Calculated properties

A neutral O interstitial in Ni3Sb (space group Pm-3n) (32-atom cell, Sb-rich) was studied in DFT-HSE06 (remark: doubtful: it includes the strain energy of another functional's geometry), where its formation energy equals -0.3 eV.

P substituting for Si in Zr2TaSiC4 (space group P3m1) (1 in 4) was studied in DFT-PBEsol, where its DOS near EF (about ±0.4 eV) equals 0.360 states/eV per atom.

In the lab, LaCuGa3 (I4mm) shows a band gap of 0 eV (a metal, no gap). Within BLYP, LaCuGa₃ (space group #107) is found to have a calculated bandgap of 0.0 eV.

ordered Mg₀.₅Zn₀.₅Pb₂SnSe₂S₂ (space group #6) was studied in DFT-HSE06, where its calculated bandgap equals 0.7 eV.

ordered PbS₀.₅Se₀.₅ (space group #8) was studied in DFT-PBEsol, where its incompressibility equals 56 GPa.

Y₃Sc₂ (space group #166) was studied in r2SCAN+SOC, where its DOS near EF (about ±0.2 eV) equals 1.610 states/eV per atom.

Within r2SCAN+D3(BJ), a 2D slab of Sb₂SSeTe (space group #12) (layer count 3) is found to have a cleavage energy Ecl of 0.3 J/m^2.

Within DFT-PBEsol, titanium substituting for niobium (Ti_Nb) in ordered Ta₂.₅Nb₀.₅Rh (space group #115) (1 out of 4) is found to have a substitutional energy of -0.4 eV.

The (110) surface plane of AgAt (silver astatide) (space group #216) (film 14.1 angstroms in thickness) was studied in DFT-r2SCAN (remark: doubtful: the cells may differ in a second way, such as a distortion that only some of them made, so their differences needn't come from the stated change), where its ionisation energy equals 5.8 eV.

A neutral Mg-on-Pt antisite in MgPtTe (space group F-43m) (24-atom cell) was studied in DFT (LDA), where its DOS near EF (about ±0.4 eV) equals 0.290 states/eV per atom.

Within MACE-MPA-0 (machine-learned potential), Sr3InO (space group P63/mmc) is found to have a GH of 13.50 GPa, a VRH Young's modulus of 35.69 GPa, a C11 of 62.29 GPa, a C12 of 27.33 GPa, a C13 of 11.04 GPa and a C33 of 76.69 GPa.

Within DFT-HSE06, IrSiTe (space group #14) is found to have a formation enthalpy of -0.7 eV atom⁻¹.

Sc₈MnFeAl₆ (space group #139) was studied in PET-OMat-S (machine-learned potential), where its GH equals 44.73 GPa, its VRH Young's modulus equals 113.6 GPa, its ω_max(Γ) of the simulation cell equals 325.0 1/cm, its mixing enthalpy with respect to P4/mmm Sc₄FeAl₃ and P4/mmm Sc₄MnAl₃ equals 3.000 meV/atom, its isotropic Poisson ratio (VRH) equals 0.270 and its longitudinal sound velocity vl (polycrystalline) equals 6.310 km/s.

The (100) surface of CaPtZnAl2 (space group I4mm) (12.4 Å film) was studied in r2SCAN+rVV10, where its DOS near EF (about ±0.2 eV) equals 0.535 states/eV per atom.

Aluminum substituting for silicon (Al_Si) (site 2 of 3) in Ca₂Ir₃PtSi₄ (space group #21) (1 out of 12) was studied in DFT-PBEsol, where its substitutional energy equals 0.1 eV.

Within r2SCAN+D3(BJ), magnesium substituting for aluminum (Mg_Al) (site 4 of 5) in ordered Ga₀.₃₇₅Al₀.₆₂₅P₀.₂₅As₀.₇₅ (space group #160) (1 out of 15) is found to have a substitutional energy of 1.0 eV.